Cu6InGe (Pmm2) by r2SCAN+rVV10 -> volume 12.9 Å³ per atom
PrCuGe (P63/mmc) by DFT-r2SCAN -> volume 21.2 Å³ per atom
InGeTe3 (R-3) by optB86b-vdW -> volume 31.7 Å³ per atom
Hf4NbN5 (I4/m) by DFT-r2SCAN -> volume 11.4 Å³ per atom
Ba3SmIr2O9 (P63/mmc) by DFT-r2SCAN -> volume 14.9 Å³ per atom; vs observed: volume = 14.98 Å³/atom (diffraction)
Hf2TcRh (P4/mmm) by DFT-r2SCAN -> volume 17.1 Å³ per atom
MgHf3 (Pm-3m) by DFT-r2SCAN -> volume 21.6 Å³ per atom
PtAsP (P213) by DFT-r2SCAN -> volume 16.8 Å³ per atom
Ni2MnTe3 (P63/mmc) by rev-vdW-DF2 -> volume 19.4 Å³ per atom
D024 ZrPd3 (P63/mmc), no spin by DFT-r2SCAN -> volume 16.0 Å³ per atom; vs observed: ZrPd3 (P63/mmc): volume = 15.74 Å³/atom (diffraction)
GdPt (Pnma) by BEEF-vdW -> volume 23.5 Å³ per atom; vs observed: volume = 22.25 Å³/atom (diffraction)
Sc2W3O12 (Pbcn), no spin by DFT-r2SCAN -> volume 18.4 Å³ per atom; vs observed: Sc2W3O12 (Pbcn): volume = 18.17 Å³/atom (250 K, diffraction)
MoZn5 (Immm) by DFT-r2SCAN -> volume 14.3 Å³ per atom
Sc2VC2 (C2/c) by DFT-r2SCAN -> volume 13.6 Å³ per atom
LaPdCuGa2 (P4/nmm) by DFT-r2SCAN -> volume 19.1 Å³ per atom
Sc3Ni2In4H (P-6) by DFT-r2SCAN -> volume 17.4 Å³ per atom